{"formula": "GaAlS3", "sg": "Cm", "xc": "DFT (PBEsol)", "lattice constant a [Å]": 15.35, "lattice constant b [Å]": 3.618, "lattice constant c [Å]": 6.989, "density [g/cm³]": 3.382, "mean distance to the nearest neighbour [Å]": 2.303, "β of the conventional cell [°]": 102.6}
{"formula": "Ba2ZrPbO6", "sg": "I4/m", "case": "N incorporated on the O sublattice (4-fold site), with 16.7% nitrogen", "xc": "r2SCAN meta-GGA", "lattice constant a [Å]": 6.040, "lattice constant c [Å]": 8.562, "mean distance from the doped site to its 2 nearest neighbours [Å]": 2.178, "change in volume per atom [%]": 2.357}
{"formula": "CrSb2", "sg": "Pnnm", "case": "Sn substituting for Sb, 1 in 16", "xc": "DFT (PBE)", "remark": "not the ground state", "lattice constant a [Å]": 6.060, "lattice constant b [Å]": 6.931, "lattice constant c [Å]": 3.381, "mean distance from the doped site to its 4 nearest neighbours [Å]": 2.811, "change in volume per atom [%]": -0.196}
{"formula": "GeSi3", "sg": "P-4m2", "case": "As incorporated on the Ge sublattice, substituted fraction x = 1/8", "xc": "DFT (PBEsol)", "lattice constant a [Å]": 3.878, "lattice constant c [Å]": 5.503, "mean distance from the doped site to its 4 nearest neighbours [Å]": 2.430, "change in volume per atom [%]": -0.352}
{"formula": "Mo3TlSe3", "sg": "P63/m", "xc": "DFT (PBEsol)", "lattice constant a [Å]": 8.877, "lattice constant c [Å]": 4.471, "experiment": "a = 8.94, c = 4.5 Å (hexagonal)"}
{"formula": "TiBiFe2O6", "sg": "R3", "xc": "DFT (PBEsol)", "remark": "not the ground state", "lattice constant a [Å]": 5.291, "lattice constant c [Å]": 14.19}
{"formula": "Hf3Zr2S10", "sg": "C2/m", "xc": "r²SCAN+D3(BJ)", "lattice constant a [Å]": 22.25, "lattice constant b [Å]": 3.640, "lattice constant c [Å]": 8.601, "density [g/cm³]": 5.135, "mean distance to the nearest neighbour [Å]": 2.540, "β of the conventional cell [°]": 105.4}
{"formula": "In3AlP4", "sg": "R3m", "xc": "DFT (PBEsol)", "lattice constant a [Å]": 4.081, "lattice constant c [Å]": 39.98}
{"formula": "HfMoP", "sg": "P-62m", "xc": "DFT (PBE)", "lattice constant a [Å]": 6.929, "lattice constant c [Å]": 3.417, "density [g/cm³]": 10.71, "mean distance to the nearest neighbour [Å]": 2.577, "shortest distance between two atoms [Å]": 2.446}
{"formula": "RuO2", "sg": "P42/mnm", "xc": "DFT (PBE)", "lattice constant a [Å]": 4.524, "lattice constant c [Å]": 3.122, "density [g/cm³]": 6.918, "mean distance to the nearest neighbour [Å]": 1.955, "mean distance from Ru to its 6 nearest neighbours [Å]": 1.982, "experiment": "a = 4.492, c = 3.107 Å (rutile, Guinier X-ray diffraction), density = 6.97 g/cm³ (tetragonal, 298 K)"}
{"formula": "Ba2TiSnO6", "sg": "Pmm2", "case": "F incorporated on the O sublattice (site 5 of 5), substituted fraction x = 1/24", "xc": "DFT (PBE)", "lattice constant a [Å]": 4.115, "lattice constant b [Å]": 8.167, "lattice constant c [Å]": 4.177, "mean distance from the doped site to its nearest neighbour [Å]": 2.253, "change in volume per atom [%]": 0.702}
{"formula": "ScGaAlN3", "sg": "P3m1", "xc": "DFT (PBE)", "lattice constant a [Å]": 3.284, "lattice constant c [Å]": 15.85}
{"formula": "Co3NiSi8", "sg": "Pm-3m", "xc": "DFT (PBE)", "lattice constant a [Å]": 5.369}
{"formula": "polar orthorhombic zirconia", "xc": "DFT (PBE)", "lattice constant a [Å]": 5.325, "lattice constant b [Å]": 5.099, "lattice constant c [Å]": 5.129, "density [g/cm³]": 5.878, "mean distance to the nearest neighbour [Å]": 2.076, "shortest distance between two atoms [Å]": 2.045, "experiment": "a = 5.26, b = 5.068, c = 5.077 Å (diffraction, on the paper's own axes); ZrO2 (monoclinic baddeleyite, P21/c): density = 5850 kg/m³ (298 K)"}
{"formula": "Mg2TiGeO6", "sg": "R3", "case": "F substituting for O (site 2 of 2), 1 in 24", "xc": "DFT (PBE)", "lattice constant a [Å]": 5.097, "lattice constant c [Å]": 13.94, "mean distance from the doped site to its 4 nearest neighbours [Å]": 2.171, "change in volume per atom [%]": 1.049}
{"formula": "BiSbTe3", "sg": "R3m", "xc": "PBE+D3(BJ)", "lattice constant a [Å]": 4.329, "lattice constant c [Å]": 30.02}
{"formula": "Mg2SSe", "sg": "P3m1", "case": "P incorporated on the Se sublattice, substituted fraction x = 1/9", "xc": "DFT (PBE)", "lattice constant a [Å]": 4.130, "lattice constant c [Å]": 6.730, "mean distance from the doped site to its 4 nearest neighbours [Å]": 2.531, "change in volume per atom [%]": -0.210}
{"formula": "Ga5As4Sb", "sg": "Cm", "xc": "DFT (PBEsol)", "lattice constant a [Å]": 7.046, "lattice constant c [Å]": 16.81}
{"formula": "HfWV2O8", "sg": "Pmmm", "xc": "DFT (PBEsol)", "lattice constant a [Å]": 2.989, "lattice constant b [Å]": 6.555, "lattice constant c [Å]": 6.692, "density [g/cm³]": 7.501, "mean distance to the nearest neighbour [Å]": 1.962, "mean distance from V to its 6 nearest neighbours [Å]": 1.997}
{"formula": "InGa3Se4", "case": "free-standing 2D crystal", "xc": "r2SCAN meta-GGA", "lattice constant a [Å]": 3.829, "lattice constant b [Å]": 6.651, "height between the outermost atoms [Å]": 5.035}
{"formula": "Ti2PtZn", "sg": "P4mm", "xc": "DFT (PBE)", "lattice constant a [Å]": 3.232, "lattice constant c [Å]": 6.048, "density [g/cm³]": 9.364, "mean distance to the nearest neighbour [Å]": 2.708, "shortest distance between two atoms [Å]": 2.692}
{"formula": "beta-silicon nitride", "sg": "P63/m", "case": "Ce incorporated on the Si sublattice, substituted fraction x = 1/12", "xc": "DFT (PBE)", "lattice constant a [Å]": 7.855, "lattice constant c [Å]": 2.995, "mean distance from the doped site to its 4 nearest neighbours [Å]": 2.131, "change in volume per atom [%]": 6.676}
{"formula": "SiGe", "sg": "R-3m", "case": "S substituting for Ge, 1 in 14", "xc": "DFT (PBEsol)", "lattice constant a [Å]": 3.886, "lattice constant c [Å]": 19.50, "mean distance from the doped site to its 4 nearest neighbours [Å]": 2.470, "change in volume per atom [%]": -0.068}
{"formula": "Si2CGe", "sg": "R3m", "case": "Al incorporated on the Si sublattice (3-fold site), 3.85% Al-doped, at a (0001) biaxial strain of +0.5% (ordered structure's axes)", "xc": "DFT (PBE)", "lattice constant a [Å]": 3.476, "lattice constant c [Å]": 17.95, "mean distance from the doped site to its 3 nearest neighbours [Å]": 2.188, "change in volume per atom [%]": 0.264}
{"formula": "InAlPAs", "sg": "Pmn21", "xc": "r2SCAN meta-GGA", "lattice constant a [Å]": 4.092, "lattice constant b [Å]": 8.164, "lattice constant c [Å]": 5.792, "density [g/cm³]": 4.251, "mean distance to the nearest neighbour [Å]": 2.430, "mean distance from P to its 4 nearest neighbours [Å]": 2.500}
{"formula": "Si7C", "sg": "P-43m", "case": "Ge incorporated on the Si sublattice (next to 1 C), substituted fraction x = 1/28", "xc": "DFT (PBEsol)", "lattice constant a [Å]": 5.170, "mean distance from the doped site to its nearest neighbour [Å]": 2.113, "change in volume per atom [%]": 0.504}
{"formula": "rocksalt scandium nitride", "case": "S incorporated on the N sublattice, substituted fraction x = 1/16", "xc": "DFT (PBEsol)", "lattice constant a [Å]": 4.517, "mean distance from the doped site to its 6 nearest neighbours [Å]": 2.402, "change in volume per atom [%]": 3.095}
{"formula": "zinc sulfide (ZnS)", "sg": "Cm", "case": "Li incorporated on the Zn sublattice (site 5 of 5), substituted fraction x = 1/15", "xc": "DFT (PBEsol)", "lattice constant a [Å]": 6.562, "lattice constant b [Å]": 3.784, "lattice constant c [Å]": 15.64, "mean distance from the doped site to its 4 nearest neighbours [Å]": 2.355, "change in volume per atom [%]": -0.123}
{"formula": "WMo3Se4Te4", "sg": "P3m1", "case": "Bi incorporated on the Te sublattice (site 2 of 4), substituted fraction x = 1/12", "xc": "rVV10", "lattice constant a [Å]": 3.473, "lattice constant c [Å]": 27.38, "mean distance from the doped site to its 3 nearest neighbours [Å]": 2.925, "change in volume per atom [%]": -0.104}
{"formula": "CSi3", "sg": "P3m1", "case": "As incorporated on the C sublattice (site 1 of 2), substituted fraction x = 1/8", "xc": "r2SCAN meta-GGA", "lattice constant a [Å]": 3.498, "lattice constant c [Å]": 11.70, "mean distance from the doped site to its 4 nearest neighbours [Å]": 2.383, "change in volume per atom [%]": 5.255}
{"formula": "Ta4Nb2N3", "sg": "C2/m", "case": "Sb incorporated on the Ta sublattice, with 25% antimony", "xc": "r2SCAN meta-GGA", "lattice constant a [Å]": 5.473, "lattice constant b [Å]": 9.404, "lattice constant c [Å]": 4.997, "mean distance from the doped site to its 3 nearest neighbours [Å]": 2.624, "change in volume per atom [%]": 6.239}
{"formula": "HfTi3C3N", "sg": "R3m", "case": "W incorporated on the Ti sublattice (site 2 of 3), substituted fraction x = 1/12", "xc": "DFT (PBEsol)", "lattice constant a [Å]": 3.091, "lattice constant c [Å]": 30.00, "mean distance from the doped site to its 6 nearest neighbours [Å]": 2.165, "change in volume per atom [%]": -0.065}